Compound & Space group & System & experiment & Theory & Remark & Result \\
\hline
4H-germanium carbide & P6$_3$mc & under biaxial strain of +1% in the (0001) plane & - & DFT-LDA & - & average volume per atom 11.6 Å³/atom \\
hexagonal Ta$_3$V$_7$Ge$_6$ & P$\bar{6}$2m & under biaxial strain of +4.5% in the (10$\bar{1}$0) plane & - & SevenNet-0 (machine-learned potential) & - & strain energy per atom 39.16 meV per atom; ⟨σ$_∥$⟩ (tension positive) 8.857 GPa \\
orthorhombic Ag$_5$In$_3$Bi$_4$ & Pmm2 & - & - & revPBE+D3(BJ) & doubtful: it includes the strain energy of another functional's geometry & E$_{form}$ 0.09 eV atom⁻¹ \\
hexagonal zinc telluride (ZnTe) & P6$_3$mc & under biaxial strain of +1% in the (0001) plane & - & PET-MAD-S 1.6+D3(BJ) (machine-learned potential) & - & strain energy per atom 1.690 meV per atom; ⟨σ$_∥$⟩ (tension positive) 0.981 GPa \\
rhombohedral zinc chloride (ZnCl$_2$) & R$\bar{3}$m & - & ZnCl2 (P21/c): volume = 25.33 Å³/atom (diffraction) & optB88-vdW & - & average volume per atom 21.5 Å³/atom \\
tetragonal WMoC & I$\bar{4}$m2 & +1.6% uniaxial deformation along [110] & - & DFT (PBEsol) & - & average volume per atom 12.2 Å³/atom \\
orthorhombic TaVN$_2$ & Imm2 & - & - & revPBE & doubtful & near-Fermi-level density of states (DOS, window half-width ≈ 0.2 eV) 0.091 states/eV per atom \\
orthorhombic BaCaSn$_2$O$_6$ & Amm2 & - & - & rigid-ion Morse (force field) & - & average volume per atom 13.5 Å³/atom \\
cubic Ni$_{20}$B$_6$Sn$_3$ & Fm$\bar{3}$m & -3% uniaxial deformation along [111] & - & r2SCAN meta-GGA & doubtful & magnetic moment 0.03 Bohr magnetons per atom \\
trigonal Se & P3221 & -1.6% biaxial strain in the (0001) plane & - & optB88-vdW & - & frequency of the lowest Γ-point optical mode (negative values denote imaginary frequencies) 119.1 1/cm \\
EuTiO2S & P4/mmm & - & - & DFT (PBEsol) & - & a-axis length 3.913 Å; cell parameter along the c axis 4.784 Å; ρ$_{calc}$ 5.982 g/cm³; mean nearest-neighbour distance 2.206 Å \\
tetragonal Fe$_2$Co$_3$Pd$_3$ & P4mm & - & - & DFT (PBE) & - & magnetic moment 1.48 Bohr magnetons per atom \\
monoclinic GeSi$_5$C$_5$Sn & Pm & under biaxial strain of -2% in the (001) plane & - & DFT (PBEsol) & - & longest center-to-vertex distance in the Ge coordination polyhedron 2.483 Å; out-of-plane strain ε$_⊥$ for the (001) orientation 1.246 % \\
monoclinic NaCuH$_2$O$_2$ & C2 & - & - & r2SCAN meta-GGA & doubtful & near-Fermi-level density of states (DOS, window half-width ≈ 0.2 eV) 0.033 states/eV per atom \\
hexagonal lithium iodide (LiI) & P6$_3$mc & under biaxial strain of -1.2% in the (0001) plane & unstrained LiI (Fm-3m): refractive index = 1.96 (298 K, Eu-activated); unstrained LiI (phase not stated): electronic permittivity = 3.8 (from n squared) & DFT (PBE) & - & frequency of the lowest Γ-point optical mode (negative values denote imaginary frequencies) 30.31 1/cm; ⟨ε$_∞$⟩ 3.182; long-wavelength refractive index n$_∞$ averaged over polarisation directions 1.784; birefringence (n$_e$ − n$_o$) 0.006 \\
SbNbSe$_4$ & - & 2D sheet & - & PBE+rVV10L & - & electron work function 5.25 eV \\
NdO & Fm-3m & - & - & PET-OMat-S (machine-learned potential) & without LO-TO splitting & highest optical phonon frequency at Γ 349 1/cm \\
pyrite-type ruthenium(IV) oxide & - & - & RuO2 (P42/mnm): Debye temperature = 650 K (calorimetric, heat capacity at 0.54-10 K) & revPBE & - & Hill-averaged Poisson ratio 0.270; aggregate compressional wave velocity V$_P$ 7.879 km s⁻¹; transverse sound velocity v$_t$ of the polycrystalline aggregate 4.421 km s⁻¹; elastic Debye temperature θ$_D$ 683.5 K \\
hexagonal WMoO$_4$ & P$\bar{6}$m2 & - & - & vdW-DF-C09 & - & E$_{form}$ -2.19 eV atom⁻¹ \\
monoclinic Ga$_2$Al$_2$GeO$_8$ & C2/m & +1% uniaxial deformation along [001] & - & DFT (PBEsol) & - & strain energy per atom 0.792 meV per atom; uniaxial stress σ (positive in tension) 2.571 GPa \\
trigonal YScAlN$_3$ & P3m1 & under biaxial strain of +1.5% in the (0001) plane & - & DFT (PBEsol) & - & strain energy per atom 6.831 meV per atom; ⟨σ$_∥$⟩ (tension positive) 6.501 GPa \\
L21 VMn$_2$Al & - & - & ordered moment = 1.5 μB (for Mn, give or take 0.3, by neutron diffraction) & r2SCAN meta-GGA & doubtful & near-Fermi-level density of states (DOS, window half-width ≈ 0.2 eV) 0.601 states/eV per atom; ⟨v$_F$⟩ 2.426 10⁵ m/s; spin polarization near E$_F$ -91.86 %; largest local spin magnetic moment μ$_{spin}$ 1.749 μ_B \\
hexagonal TaNbC$_2$ & P$\bar{6}$ & under biaxial strain of +2.4% in the (0001) plane & - & DFT (PBEsol) & - & a-axis length 5.372 Å; cell parameter along the c axis 5.888 Å; ρ$_{calc}$ 10.09 g/cm³; mean nearest-neighbour distance 2.162 Å; minimum distance from C to its nearest neighbors 2.140 Å; longest center-to-vertex distance in the C coordination polyhedron 2.220 Å \\
MnNiCl4 & - & sheet, on the lattice of CdNiCl4 & - & DFT (PBE) & - & largest local spin magnetic moment μ$_{spin}$ 4.805 μ_B \\
rock salt indium nitride & - & +1.6% uniaxial deformation along [001] & - & DFT (PBEsol) & - & frequency of the lowest Γ-point optical mode (negative values denote imaginary frequencies) 221.6 1/cm \\
orthorhombic LaScAl$_2$O$_6$ & Imm2 & - & - & DFT (PBE) & - & ρ$_{calc}$ 5.264 g/cm³; mean nearest-neighbour distance 1.977 Å; a-axis length 5.347 Å; length of lattice vector b 7.487 Å; cell parameter along the c axis 5.260 Å; ⟨d$_{NN}$⟩ (Sc site, 5-fold coordination) 2.179 Å \\
hexagonal TaMoS$_2$Se$_2$ & P$\bar{6}$m2 & under biaxial strain of +2.4% in the (0001) plane & - & r2SCAN+D3(BJ) & - & frequency of the lowest Γ-point optical mode (negative values denote imaginary frequencies) 21.75 1/cm \\
trigonal CaMn$_2$PAs & P3m1 & external pressure of 2 GPa & - & DFT (PBE) & - & a-axis length 4.035 Å; cell parameter along the c axis 6.778 Å; ρ$_{calc}$ 4.445 g/cm³; mean nearest-neighbour distance 2.478 Å; ΔV/V -3.392 % \\
rhombohedral gallium antimonide (GaSb) & R$\bar{3}$m & external pressure of 2 GPa & - & DFT (PBEsol) & - & stiffness matrix element C44 11.28 GPa \\
kotulskite (PdTe) & P63/mmc & - & - & MACE-MPA-0 (machine-learned potential) & - & frequency of the lowest Γ-point optical mode (negative values denote imaginary frequencies) 55.93 1/cm \\
hexagonal Ta$_3$Al$_3$C$_5$ & P6$_3$/mmc & +1% uniaxial deformation along [1$\bar{1}$00] & - & MACE-MPA-0 (machine-learned potential) & - & average volume per atom 11.3 Å³/atom \\
trigonal Ba$_2$SbI & P3m1 & - & - & PBEsol+D3(BJ) & - & average volume per atom 48.0 Å³/atom \\